## Ti₅C₂N₃ (R-3m)
PET-OMat-S (machine-learned potential) results
second-order elastic constant C44: 179.0 GPa
isotropic Poisson ratio (VRH): 0.218
experiment: Ti5C2N3 (alloy, Fm-3m): Poisson's ratio 0.212 (298 K, sound velocity)

## BiSbSe₃ (R3m)
PET-OMat-S+D3(BJ) (machine-learned potential) results
second-order elastic constant C44: 22.14 GPa
isotropic Poisson ratio (VRH): 0.288

## ordered Ta₀.₅Nb₀.₅Co₂ (P-3m1)
MACE-MPA-0 (machine-learned potential) results
second-order elastic constant C44: 55.46 GPa
isotropic Poisson ratio (VRH): 0.358

## YSc₅N₆ (P-3m1)
PET-MAD-S 1.6 (machine-learned potential) results
second-order elastic constant C44: 157.3 GPa
isotropic Poisson ratio (VRH): 0.169

## Rb₂KScH₆ (Fm-3m)
GGA-PBE results
second-order elastic constant C44: 10.58 GPa
isotropic Poisson ratio (VRH): 0.228
polycrystalline longitudinal elastic wave velocity v_l: 3.965 km s⁻¹
aggregate shear-wave velocity V_S: 2.355 km s⁻¹
Debye temperature Θ_D from the average sound velocity: 289.6 K

## YLuScAlO₆ (R3)
MACE-MPA-0 (machine-learned potential) results
second-order elastic constant C44: 78.35 GPa
highest Γ-point phonon frequency of the simulation cell: 634.3 1/cm
excess enthalpy over a mechanical mixture of R3 YLuSc₂O₆ and R3 YLuAl₂O₆: -8.699 meV per atom
isotropic Poisson ratio (VRH): 0.292
polycrystalline longitudinal elastic wave velocity v_l: 6.680 km s⁻¹
aggregate shear-wave velocity V_S: 3.619 km s⁻¹

## NaBiSeTe (R3m)
SevenNet-0 (machine-learned potential) results
second-order elastic constant C44: 12.12 GPa
isotropic Poisson ratio (VRH): 0.311
polycrystalline longitudinal elastic wave velocity v_l: 2.789 km s⁻¹
aggregate shear-wave velocity V_S: 1.460 km s⁻¹
Debye temperature Θ_D from the average sound velocity: 155.5 K

## MoCoNiCu (I-4m2)
PET-OMat-S (machine-learned potential) results
second-order elastic constant C44: 103.7 GPa
isotropic Poisson ratio (VRH): 0.348
polycrystalline longitudinal elastic wave velocity v_l: 5.685 km s⁻¹
aggregate shear-wave velocity V_S: 2.741 km s⁻¹
Debye temperature Θ_D from the average sound velocity: 400.3 K